At the GGA-PBEsol level, Nb$_4$C$_3$N in No. 221 shows a ΔE$_f$ of -0.78 eV atom⁻¹.

According to GGA-PBE, the (001) surface of rock-salt ZrN in Fm-3m (20.4 Å film) has a density of electronic states g(E) within roughly 0.2 eV on either side of the Fermi level of 0.347 states/eV per atom.

At the r²SCAN level, Bi$_{\mathrm{Sn}}$ in Ge$_3$Sn$_3$N$_8$ in No. 166 (substitution level 1/6) shows a substitutional energy of 3.51 eV.

According to r²SCAN, neutral V$_{\mathrm{S}}$ (site 2 of 3) in Hg$_5$S$_3$Te$_2$ in No. 8 (simulation box of 30 atoms) has an average nearest-neighbor outward relaxation at the defect site of -0.119 Å and a max. displacement of host atoms of 2.308 Å.

At the GGA-PBE level, Al$_3$Ni$_2$ in No. 166 shows a density of electronic states g(E) within roughly 0.4 eV on either side of the Fermi level of 0.691 states/eV per atom.

According to GGA-PBE, GeTe in No. 62 has a V/N of 27.6 Å3/atom. As measured, GeTe (Fm-3m) has a volume of 27.16 Å³/atom (diffraction).

According to r²SCAN, In$_5$GaSb$_5$As in No. 8 has a V/N of 33.0 Å3/atom.

According to GLLB-SC, MgZnCl$_4$ in No. 12 has a conduction-band effective mass of 0.59 mₑ.

At the HSE level, P$_{\mathrm{Se}}$ in a sheet of HfSe$_2$ (with 7.14% phosphorus and -0.8% equibiaxial strain in the sheet plane) (remark: doubtful: the cells may be in different spin or electronic states, so their differences needn't come from the stated change) shows a calculated max. energy gap near E$_F$ of 0.933 eV.

According to PBE+rVV10L, Nb$_2$VCN$_2$ in No. 139 has a density of electronic states g(E) within roughly 0.2 eV on either side of the Fermi level of 0.572 states/eV per atom.

According to PBE+D3, neutral S$_{\mathrm{Sb}}$ (3-fold site) in Sb$_2$SSeI$_2$ in No. 31 (simulation box of 24 atoms) (remark: doubtful) has a net spin magnetic moment per cell of 1 μB.

At the GGA-PBE level, HfVS4 in P2/m shows a density of electronic states g(E) within roughly 0.2 eV on either side of the Fermi level of 0.442 states/eV per atom, a spin polarization near the Fermi level of 89.29 % and a highest spin moment of any atom of 1.308 μB.